Computed values

Q: What does GGA-PBEsol give for CuAgB2H8 in P3m1?
A: The D$_{calc}$ is 3.114 g/cc, the average nearest-neighbour interatomic distance is 1.346 angstrom, the unit-cell parameter a is 4.055 angstrom, the c lattice constant is 7.533 angstrom and the average Cu-site bond length (7 nearest neighbors) is 1.990 angstrom.

Q: What does r²SCAN give for SnZnO2 in R3m?
A: The D$_{calc}$ is 6.018 g/cc, the average nearest-neighbour interatomic distance is 2.062 angstrom, the unit-cell parameter a is 3.271 angstrom, the c lattice constant is 38.62 angstrom and the average Sn-site bond length (4 nearest neighbors) is 2.345 angstrom.

Q: What does PBE+D3(BJ) give for VS2 in R3m?
A: The D$_{calc}$ is 3.929 g/cc, the average nearest-neighbour interatomic distance is 2.337 angstrom, the unit-cell parameter a is 3.138 angstrom, the c lattice constant is 17.11 angstrom and the average V-site bond length (6 nearest neighbors) is 2.338 angstrom.

Q: What does GGA-PBE give for ScHfCo$_2$ in P4/mmm (ordered, space group P4/mmm, 67% unlike pairs)?
A: The D$_{calc}$ is 9.095 g/cc, the average nearest-neighbour interatomic distance is 2.715 angstrom, the unit-cell parameter a is 6.291 angstrom and the c lattice constant is 6.299 angstrom.

Q: What does GGA-PBE give for ZrSiN2O in Cm?
A: The D$_{calc}$ is 3.714 g/cc, the average nearest-neighbour interatomic distance is 1.788 angstrom, the unit-cell parameter a is 5.546 angstrom, the length of lattice vector b is 9.906 angstrom, the c lattice constant is 5.392 angstrom and the cell angle beta (conventional cell) is 99.65 degrees.

Task: estimate the GGA-PBEsol result for Sr$_4$BiSb in Cmmm.
Answer: D$_{calc}$ 5.086 g/cc, average nearest-neighbour interatomic distance 3.364 angstrom, unit-cell parameter a 7.086 angstrom, length of lattice vector b 17.76 angstrom and c lattice constant 7.070 angstrom

Q: What does GGA-PBE give for CsCl-type AgLa in Pm-3m (+1% biaxial strain in the (001) plane)?
A: The D$_{calc}$ is 7.272 g/cc, the average nearest-neighbour interatomic distance is 3.321 angstrom, the smallest first-neighbour distance of lanthanum is 3.321 angstrom, the longest La bond length in the first coordination shell is 3.321 angstrom and the strain component in the direction normal to (001) is -1.779 %.

Q: What does GGA-PBE give for TiAs in Fm-3m?
A: The D$_{calc}$ is 5.820 g/cc, the average nearest-neighbour interatomic distance is 2.597 angstrom, the unit-cell parameter a is 5.194 angstrom and the average As-site bond length (6 nearest neighbors) is 2.597 angstrom.

Q: What does GGA-PBEsol give for PbGe$_4$Se$_3$Te$_2$ in R3m?
A: The D$_{calc}$ is 6.642 g/cc, the average nearest-neighbour interatomic distance is 2.805 angstrom, the unit-cell parameter a is 4.087 angstrom, the c lattice constant is 51.32 angstrom and the average Pb-site bond length (3 nearest neighbors) is 2.909 angstrom.

Experimentally, BaPbO3 (Pm-3m) has a density of 8.3 g/cm³ (perovskite) and a = 4.273 Å (cubic perovskite).
Q: What does GGA-PBE give for cubic BaPbO3 in Pm-3m?
A: The D$_{calc}$ is 7.957 g/cc, the average nearest-neighbour interatomic distance is 2.351 angstrom, the unit-cell parameter a is 4.343 angstrom and the average Pb-site bond length (6 nearest neighbors) is 2.171 angstrom.

Q: What does GGA-PBE give for AgLiNb2O6 in R3?
A: The D$_{calc}$ is 5.500 g/cc, the average nearest-neighbour interatomic distance is 1.964 angstrom, the unit-cell parameter a is 5.422 angstrom, the c lattice constant is 14.11 angstrom and the average Ag-site bond length (6 nearest neighbors) is 2.534 angstrom.

Task: estimate the PBE+D3(BJ) result for InGa3Te4 in P3m1.
Answer: D$_{calc}$ 5.543 g/cc, average nearest-neighbour interatomic distance 2.628 angstrom, unit-cell parameter a 4.130 angstrom, c lattice constant 16.92 angstrom and average Te-site bond length (3 nearest neighbors) 2.726 angstrom

Task: estimate the GGA-PBEsol result for SnTeO5 in Amm2.
Answer: D$_{calc}$ 5.468 g/cc, average nearest-neighbour interatomic distance 1.912 angstrom, unit-cell parameter a 3.830 angstrom, length of lattice vector b 3.924 angstrom, c lattice constant 13.19 angstrom and average Te-site bond length (6 nearest neighbors) 1.940 angstrom

Q: What does GGA-PBEsol give for ZrPb$_2$O in Cmmm?
A: The D$_{calc}$ is 8.970 g/cc, the average nearest-neighbour interatomic distance is 2.600 angstrom, the unit-cell parameter a is 5.920 angstrom, the length of lattice vector b is 6.072 angstrom, the c lattice constant is 10.75 angstrom and the average Pb-site bond length (7 nearest neighbors) is 3.064 angstrom.

Task: estimate the GGA-PBE result for K2BrI in P4/mmm.
Answer: D$_{calc}$ 3.195 g/cc, average nearest-neighbour interatomic distance 3.609 angstrom, unit-cell parameter a 4.200 angstrom, c lattice constant 8.396 angstrom and average K-site bond length (14 nearest neighbors) 3.878 angstrom

Q: What does GGA-PBEsol give for TiGeSi$_4$N$_8$ in Pm?
A: The D$_{calc}$ is 3.621 g/cc, the average nearest-neighbour interatomic distance is 1.753 angstrom, the unit-cell parameter a is 7.771 angstrom, the length of lattice vector b is 2.975 angstrom, the c lattice constant is 7.813 angstrom and the cell angle beta (conventional cell) is 118.9 degrees.

Task: estimate the GGA-PBE result for InB$_3$Sb$_4$ in Pmm2.
Answer: D$_{calc}$ 6.000 g/cc, average nearest-neighbour interatomic distance 2.375 angstrom, unit-cell parameter a 3.816 angstrom, length of lattice vector b 8.141 angstrom, c lattice constant 5.651 angstrom and average B-site bond length (4 nearest neighbors) 2.336 angstrom

Task: estimate the GGA-PBE result for RuCoIrSi$_6$ in I4mm.
Answer: D$_{calc}$ 6.618 g/cc, average nearest-neighbour interatomic distance 2.383 angstrom, unit-cell parameter a 3.829 angstrom, c lattice constant 17.83 angstrom and average Ir-site bond length (8 nearest neighbors) 2.482 angstrom

In experiments on ZrReSi (P-62m), c = 3.457 Å.
Q: What does r²SCAN give for ZrReSi in P-62m?
A: The D$_{calc}$ is 10.55 g/cc, the average nearest-neighbour interatomic distance is 2.592 angstrom, the unit-cell parameter a is 6.974 angstrom, the c lattice constant is 3.425 angstrom and the average Re-site bond length (12 nearest neighbors) is 2.853 angstrom.

Task: estimate the GGA-PBEsol result for Co3InN in Pm-3m (spins alternating (111) planes).
Answer: D$_{calc}$ 9.377 g/cc and average nearest-neighbour interatomic distance 2.047 angstrom

Q: What does r²SCAN give for Hf$_3$Ge$_2$SiN$_8$ in Pm?
A: The D$_{calc}$ is 6.928 g/cc, the average nearest-neighbour interatomic distance is 1.870 angstrom, the unit-cell parameter a is 8.224 angstrom, the length of lattice vector b is 3.220 angstrom, the c lattice constant is 8.287 angstrom and the cell angle beta (conventional cell) is 116.3 degrees.

Task: estimate the r²SCAN result for WV$_3$Si$_2$Ge$_2$ in Pm.
Answer: D$_{calc}$ 7.933 g/cc, average nearest-neighbour interatomic distance 2.523 angstrom, unit-cell parameter a 4.819 angstrom, length of lattice vector b 3.058 angstrom, c lattice constant 7.643 angstrom and cell angle beta (conventional cell) 90.20 degrees

Q: What does GGA-PBEsol give for YSc3AlN5 in Cm?
A: The D$_{calc}$ is 4.701 g/cc, the average nearest-neighbour interatomic distance is 2.166 angstrom, the unit-cell parameter a is 10.52 angstrom, the length of lattice vector b is 3.177 angstrom, the c lattice constant is 7.782 angstrom and the cell angle beta (conventional cell) is 119.3 degrees.

Task: estimate the GGA-PBE result for Ge$_2$In$_2$STe$_4$ in Cm.
Answer: D$_{calc}$ 5.841 g/cc, average nearest-neighbour interatomic distance 2.752 angstrom, unit-cell parameter a 12.96 angstrom, length of lattice vector b 6.027 angstrom, c lattice constant 9.265 angstrom and cell angle beta (conventional cell) 133.9 degrees